We ran rVV10 on hexagonal GaTe (-2.4% uniaxial strain along [1-100]) and found that its volume per atom is 31.3 Å³ per atom. In experiments on unstrained GaTe (C2/m), the volume is 29.94 Å³/atom (diffraction).

When In2O3 [P63/mmc] (at 2 GPa) is calculated with mBEEF, the volume per atom is 13.4 Å³ per atom. As measured, In2O3 (R-3c) at ambient pressure has a volume of 12.61 Å³/atom (diffraction).

We ran PBEsol+SOC on InPd3 [Pm-3m, cubic] and found that its volume per atom is 15.6 Å³ per atom.

When AsTaO4 [I4_1/a, tetragonal] is calculated with hybrid DFT (HSE06), the volume per atom is 11.1 Å³ per atom.

When CdZn2Te3 [Cm] is calculated with DFT (PBEsol), the volume per atom is 29.8 Å³ per atom.

When Cd2NaCsSb2 [P-3m1, trigonal] is calculated with vdW-DF3-opt2, the volume per atom is 32.1 Å³ per atom.

We ran CHGNet 0.3.0 (machine-learned potential) on Cu [R-3m] and found that its volume per atom is 11.8 Å³ per atom. Experiment gives Cu (Fm-3m) a volume of 11.50 Å³/atom (diffraction).

When InAuNi [F-43m, cubic] is calculated with MS2, the volume per atom is 17.7 Å³ per atom.

When RaPbSO6 [P312] is calculated with DFT (LDA), the volume per atom is 14.6 Å³ per atom.

We ran PET-OMAD-S (machine-learned potential) on NaScS2 [R-3m, rhombohedral] and found that its volume per atom is 24.2 Å³ per atom.

When Cd2MgSe3 [Cmc2_1, orthorhombic] is calculated with DFT (PBEsol), the volume per atom is 27.4 Å³ per atom.

When MoHfTiC3 [Imm2, orthorhombic] is calculated with r2SCAN+SOC, the volume per atom is 10.9 Å³ per atom.